Hg4ZnSe5 (space group I-4m2), Cd substituting for Zn, 1 in 5 by HISS → theoretical largest energy gap near the Fermi level 0.514 eV, theoretical energy gap between occupied and unoccupied states 0.514 eV
BaSr3Ti4O12 (space group P4/mmm), Ca_Sr (site 1 of 2), site fraction 1/6 by HSE06 → theoretical largest energy gap near the Fermi level 3.296 eV, theoretical energy gap between occupied and unoccupied states 3.296 eV [experiment: Ba0.25Sr0.75TiO3 (alloy, Pm-3m): band gap = 3.4 eV (film, UV-vis spectrophotometry)]
Zn3Mo2O9 (space group P21/m), Re_Zn (site 3 of 3), site fraction 1/6 by HSE06 → theoretical largest energy gap near the Fermi level 2.506 eV, theoretical energy gap between occupied and unoccupied states 1.412 eV, net spin magnetisation per cell 1 Bohr magnetons
Fr2PdH6 (space group Fm-3m), neutral H interstitial, 36-atom cell by HISS → theoretical largest energy gap near the Fermi level 3.519 eV, theoretical energy gap between occupied and unoccupied states 3.519 eV, net spin magnetisation per cell 1 Bohr magnetons
Ag2ZnSnS4 (space group I-42m), Ru substituting for Sn, 1 in 4 by HSE06 → theoretical largest energy gap near the Fermi level 0.841 eV, theoretical energy gap between occupied and unoccupied states 0.841 eV
InGeTe3 (space group P-31m) by BEEF-vdW → theoretical largest energy gap near the Fermi level 0.472 eV, theoretical energy gap between occupied and unoccupied states 0.472 eV
TlCrF6 (space group R-3) by HSE06 → theoretical largest energy gap near the Fermi level 3.691 eV, theoretical energy gap between occupied and unoccupied states 3.691 eV, maximum atom-resolved spin moment 2.857 Bohr magnetons
Ga4As3Sb (space group C2221), Se substituting for As (site 1 of 2), 1 in 12 by HSE06 → theoretical largest energy gap near the Fermi level 0.655 eV, theoretical energy gap between occupied and unoccupied states 0.000 eV [experiment: GaAs0.75Sb0.25 (alloy, F-43m): band gap = 1.08 eV (film, 300 K, photoemission)]
lanthanum fluoride molybdate (space group C2/m), S_O (site 1 of 3), site fraction 1/16 by HSE06 → theoretical largest energy gap near the Fermi level 3.961 eV, theoretical energy gap between occupied and unoccupied states 3.961 eV
ordered GaP0.6Sb0.4 (space group Imm2), Sn_P (site 1 of 2), site fraction 1/9 by mBEEF → theoretical largest energy gap near the Fermi level 0.472 eV, theoretical energy gap between occupied and unoccupied states 0.000 eV
BaHSI (space group P63mc), Ca substituting for Ba, 1 in 8 by HSE06 → theoretical largest energy gap near the Fermi level 4.668 eV, theoretical energy gap between occupied and unoccupied states 4.668 eV
InGa2B2As5 (space group Cm), v_As⁰ (site 1 of 5), 30 atoms/cell by HSE06 → theoretical largest energy gap near the Fermi level 0.272 eV, theoretical energy gap between occupied and unoccupied states 0.272 eV, net spin magnetisation per cell 1 Bohr magnetons, maximum atom-resolved spin moment 0.294 Bohr magnetons
ZrSn3S7Se (space group Pm), v_S⁰ (site 6 of 7), 36 atoms/cell by HSE06+D3(BJ) → theoretical largest energy gap near the Fermi level 1.129 eV, theoretical energy gap between occupied and unoccupied states 1.129 eV
Mo2S2SeTe (space group P-6m2) by r²SCAN+rVV10 → theoretical largest energy gap near the Fermi level 0.356 eV, theoretical energy gap between occupied and unoccupied states 0.356 eV
CaAl2Te4 (space group Cccm), Se substituting for Te (site 2 of 2), 1 in 16 by HISS → theoretical largest energy gap near the Fermi level 2.466 eV, theoretical energy gap between occupied and unoccupied states 2.466 eV
trivanadium heptoxide (space group Pmmn) by r²SCAN → theoretical largest energy gap near the Fermi level 1.792 eV, theoretical energy gap between occupied and unoccupied states 0.237 eV
NbCl3I (space group C2/m) by LDA → theoretical largest energy gap near the Fermi level 0.822 eV, theoretical energy gap between occupied and unoccupied states 0.822 eV
Ca6HfS8 (space group Fm-3m), v_S⁰ (6-fold site), 30 atoms/cell by r²SCAN0 → theoretical largest energy gap near the Fermi level 2.371 eV, theoretical energy gap between occupied and unoccupied states 1.573 eV
titanium trisulfide (space group P21/m), Ge_S (site 2 of 3), site fraction 1/24 by HSE06+D3(BJ) (remark: doubtful: the moment doesn't fit the electron count, so bands are partly filled on this k-mesh) → theoretical largest energy gap near the Fermi level 0.562 eV, theoretical energy gap between occupied and unoccupied states 0.000 eV, net spin magnetisation per cell 1 Bohr magnetons, maximum atom-resolved spin moment 0.359 Bohr magnetons [experiment: undoped TiS3 (P21/m): band gap = 1.07 eV (optical absorption)]
Sb2Se2Te (space group R-3m), Br_Te, site fraction 1/7 by r²SCAN+D3(BJ) → theoretical largest energy gap near the Fermi level 0.540 eV, theoretical energy gap between occupied and unoccupied states 0.000 eV
Mg6TiO8 (space group Fm-3m) by HSE06 → theoretical largest energy gap near the Fermi level 5.546 eV, theoretical energy gap between occupied and unoccupied states 5.546 eV
Sr2ZnPBi (space group Cmc21), Te_P, doped with 16.7% tellurium by HSE06 → theoretical largest energy gap near the Fermi level 0.318 eV, theoretical energy gap between occupied and unoccupied states 0.000 eV
CaV2O5 (space group Pmmn), S_O (next to 1 V), site fraction 1/20 by HSE06 (remark: not the ground state) → theoretical largest energy gap near the Fermi level 2.680 eV, theoretical energy gap between occupied and unoccupied states 2.680 eV, net spin magnetisation per cell 8 Bohr magnetons, maximum atom-resolved spin moment 0.928 Bohr magnetons
stannite Cu2CdGeSe4 (space group I-42m), N substituting for Se, 1 in 16 by r²SCAN → theoretical largest energy gap near the Fermi level 0.220 eV, theoretical energy gap between occupied and unoccupied states 0.000 eV [experiment: undoped Cu2CdGeSe4 (α, stannite type, I-42m): band gap = 1.2 eV]
Cd5ZnSe5Te (space group Pmm2) by HSE06 → theoretical largest energy gap near the Fermi level 1.317 eV, theoretical energy gap between occupied and unoccupied states 1.317 eV
AgSeF5 (space group Cc) by r²SCAN → theoretical largest energy gap near the Fermi level 4.025 eV, theoretical energy gap between occupied and unoccupied states 4.025 eV
InCuHfSe3 (space group Cmcm) by DSH → theoretical largest energy gap near the Fermi level 1.026 eV, theoretical energy gap between occupied and unoccupied states 1.026 eV
magnesium orthosilicate (space group Cmc21), Ir_Mg (4-fold site), site fraction 1/12 by LDA (remark: doubtful) → theoretical largest energy gap near the Fermi level 1.484 eV [experiment: undoped Mg2SiO4 (forsterite, olivine, Pnma): band gap = 8.8 eV (approximate)]
Bi2MoO6 (space group P42/mnm), Sn_Bi, doped with 12.5% tin by PBEsol (remark: doubtful: the moment doesn't fit the electron count, so bands are partly filled on this k-mesh) → theoretical largest energy gap near the Fermi level 0.930 eV, theoretical energy gap between occupied and unoccupied states 0.000 eV [experiment: undoped Bi2MoO6 (orthorhombic Aurivillius, Pca21): band gap = 2.56 eV (powder, UV-vis diffuse reflectance)]
InGa5Al2N8 (space group P-4m2) by HSE06 → theoretical largest energy gap near the Fermi level 3.083 eV, theoretical energy gap between occupied and unoccupied states 3.083 eV
SnPt3S3Se5 (space group Pm), Sn_Pt⁰ (next to 3 S and 3 Se), 24 atoms/cell by HSE06+D3(BJ) → theoretical largest energy gap near the Fermi level 0.762 eV, theoretical energy gap between occupied and unoccupied states 0.762 eV
FrRbMnF6 (space group F-43m) by TPSSh → theoretical largest energy gap near the Fermi level 4.474 eV, theoretical energy gap between occupied and unoccupied states 4.474 eV, maximum atom-resolved spin moment 2.774 Bohr magnetons